Simulation summary

MnGaGe in P4/nmm, No. 129 by GGA-PBE → cell volume per atom 15.2 A^3/atom
fluorite-type LuH2 in Fm-3m, No. 225 by GGA-PBE → cell volume per atom 10.5 A^3/atom; vs experimental value: volume 10.62 Å³/atom (diffraction)
MgCd3O4 in Cmc21 by MACE-MPA-0 (machine-learned potential) → cell volume per atom 15.6 A^3/atom
Sn2GeSi3N8 in Pm by LDA → cell volume per atom 12.2 A^3/atom
alpha-cristobalite SiO2 by non-SCC DFTB (tight binding) → cell volume per atom 13.5 A^3/atom; vs experimental value: volume 14.40 Å³/atom (338 K, diffraction)
reidite (ZrSiO4) in I41/a by PET-OMAD-S+D3(BJ) (machine-learned potential) → cell volume per atom 9.6 A^3/atom; vs experimental value: volume 10.09 Å³/atom (diffraction)
lonsdaleite (C) in P6_3/mmc, No. 194 by GGA-PBEsol → cell volume per atom 5.6 A^3/atom; vs experimental value: volume 5.56 Å³/atom (diffraction)
Ti2TaNbC4 in Cm, No. 8 by r²SCAN → cell volume per atom 10.7 A^3/atom
CdHgSeTe in R3m by MACE-MPA-0 (machine-learned potential) → cell volume per atom 33.9 A^3/atom
CdSnO3 in Pnma by GGA-PBE → cell volume per atom 12.5 A^3/atom
BaSeS in Cc, No. 9 by SevenNet-0+D3(BJ) (machine-learned potential) → cell volume per atom 30.9 A^3/atom
Cu2O in Pn-3m, No. 224 by PET-OMAD-S (machine-learned potential) → cell volume per atom 12.6 A^3/atom; vs experimental value: volume 12.97 Å³/atom (diffraction)
IrMoO5 in Amm2, No. 38 by GGA-PBEsol → cell volume per atom 12.9 A^3/atom
MoS3 in P4/ncc, No. 130 by rev-vdW-DF2 → cell volume per atom 23.7 A^3/atom
Bi2SSe2 in R-3m, No. 166 by LDA → cell volume per atom 26.3 A^3/atom
CdZrO3 in R3c by GGA-PBEsol → cell volume per atom 12.9 A^3/atom